DFT results

The (11-20) surface of SnSiGe2 (P3m1) (8.2 Å film, hydrogen-capped) was studied in DFT-PBE, where its conduction band minimum below the vacuum level equals 3.48 eV.
Within DFT-PBEsol, a sheet of InS is found to have a conduction band minimum below the vacuum level of 4.48 eV.
The (11-20) surface of PbSnSTe (R3m) (slab thickness = 8.6 Å) was studied in DFT-PBEsol, where its conduction band minimum below the vacuum level equals 3.73 eV.
The (1 1 0) surface of chalcopyrite cadmium germanium diarsenide (I-42d) (slab thickness = 6.3 Å) was studied in HSE06+D3(BJ), where its conduction band minimum below the vacuum level equals 4.62 eV.
The (1 0 0) surface of BaCdAsF (P4/nmm) (slab thickness = 6.6 Å) was studied in rSCAN, where its conduction band minimum below the vacuum level equals 2.81 eV.
The (1 1 0) surface of cubic lithium iodide (slab thickness = 6.3 Å) was studied in LAK, where its conduction band minimum below the vacuum level equals 2.06 eV. As measured, LiI (Fm-3m) has an electron affinity of 1.4 eV.
The (11-20) surface of 4H-zinc monosulfide (slab thickness = 3.8 Å) was studied in DFT-PBE, where its conduction band minimum below the vacuum level equals 3.21 eV. Experimentally, ZnS (cubic, F-43m) has an electron affinity of 3.9 eV (298 K).
The (1 1 1) surface of fluorite-type strontium difluoride (slab thickness = 10.0 Å) was studied in DFT-PBEsol, where its conduction band minimum below the vacuum level equals 1.29 eV.
Within HSE06@PBE, a sheet of AsSbSeTe2 (R3m) (2 layers) (remark: doubtful) is found to have a conduction band minimum below the vacuum level of 4.08 eV.
A two-dimensional (2D) nanosheet of Zr3SnS8 (P-3m1) (number of layers: 1) was studied in PBE+D3(BJ), where its conduction band minimum below the vacuum level equals 6.46 eV.
Within PBE+D3(BJ)-ATM, the (1 1 0) surface of muriate of potash (slab thickness = 15.8 Å) is found to have a conduction band minimum below the vacuum level of 1.40 eV. Experimentally, KCl (Fm-3m) has an electron affinity of 0.6 eV (published photoelectric threshold minus luminescence-excitation gap).
Within HSE06@PBE, a two-dimensional (2D) nanosheet of MoSeTe (P63mc) (number of layers: 1) (remark: doubtful) is found to have a conduction band minimum below the vacuum level of 3.77 eV.
The (11-20) surface of CdMnS2 (R3m) (slab thickness = 8.2 Å) was studied in DFT-HSE06 (remark: not the ground state), where its conduction band minimum below the vacuum level equals 3.64 eV.
Within PBE+D3, a film, in (11-20) orientation, of InGaAlAs3 (approximately 8 Å thick, indexed in the ordered unit cell, with P on the outermost As sites) is found to have a conduction band minimum below the vacuum level of 4.03 eV.
The (10-10) surface of CdMgO2 (R-3m) (slab thickness = 5.4 Å) was studied in DFT-PBEsol, where its conduction band minimum below the vacuum level equals 3.84 eV.
The (0 0 1) surface of PbWS4 (I41/a) (slab thickness = 11.6 Å) was studied in DFT-r2SCAN, where its conduction band minimum below the vacuum level equals 5.20 eV.
The (010) surface of SnGeO4 (Cmmm) (10.0 Å film) was studied in r²SCAN+rVV10, where its conduction band minimum below the vacuum level equals 6.33 eV.
The (1 0 0) surface of theta-aluminum(III) oxide (slab thickness = 5.7 Å) was studied in HSE06@PBE, where its conduction band minimum below the vacuum level equals 2.26 eV. In the lab, Al2O3 (phase not stated) shows an electron affinity of 1.35 eV.
The (11-20) surface of ScAlN2 (P3m1) (slab thickness = 8.3 Å) was studied in DFT-PBEsol, where its conduction band minimum below the vacuum level equals 2.17 eV.
The (110) surface of chalcopyrite MgSiAs2 (I-42d) (8.4 Å film) was studied in r²SCAN+rVV10, where its conduction band minimum below the vacuum level equals 4.30 eV.
A neutral tungsten antisite on the sulfur site in a sheet of tungsten(IV) sulfide (36 atoms/cell) was studied in DFT-PBE (remark: doubtful), where its conduction band minimum below the vacuum level equals 4.63 eV.
The (1 0 0) surface of lanthanum aluminium oxide (I4/mcm) (slab thickness = 5.4 Å) was studied in PW91, where its conduction band minimum below the vacuum level equals 1.92 eV.
Within DFT-PBEsol, the (1 0 0) surface of Ca2Sb (I4/mmm) (slab thickness = 4.7 Å) is found to have a conduction band minimum below the vacuum level of 2.39 eV.
The (100) surface of GeSiO4 (Pmn21) (6.9 Å film) was studied in PBE0@PBE, where its conduction band minimum below the vacuum level equals 4.78 eV.
Within DFT-PBE, the (11-20) surface of CdHgZnS3 (P3m1) (slab thickness = 6.1 Å) is found to have a conduction band minimum below the vacuum level of 4.30 eV.
The (1 0 0) surface of matlockite-type PbFBr (slab thickness = 4.1 Å) was studied in AM05 (remark: doubtful), where its conduction band minimum below the vacuum level equals 4.22 eV.
Within DFT-PBE, the (11-20) surface of CdZnTe2 (P3m1) (9.0 Å film) is found to have a conduction band minimum below the vacuum level of 3.69 eV.
A two-dimensional (2D) nanosheet of Sn4SeS3 (Pm) (2-layer slab) was studied in rev-vdW-DF2 (remark: doubtful), where its conduction band minimum below the vacuum level equals 3.66 eV.
A two-dimensional (2D) nanosheet of WMo2S6 (Cm) (2-layer slab) was studied in DFT-HSE06 (remark: doubtful), where its conduction band minimum below the vacuum level equals 4.11 eV.
A neutral vacant nitrogen site in a sheet of boron nitride (32 atoms/cell) was studied in DFT-PBE, where its conduction band minimum below the vacuum level equals 2.70 eV.
The (0001) surface of InGaO3 (R-3) (slab thickness = 4.8 Å) was studied in WC, where its conduction band minimum below the vacuum level equals 4.05 eV.
A two-dimensional (2D) nanosheet of Ge2PBr was studied in HSE06@PBE, where its conduction band minimum below the vacuum level equals 4.12 eV.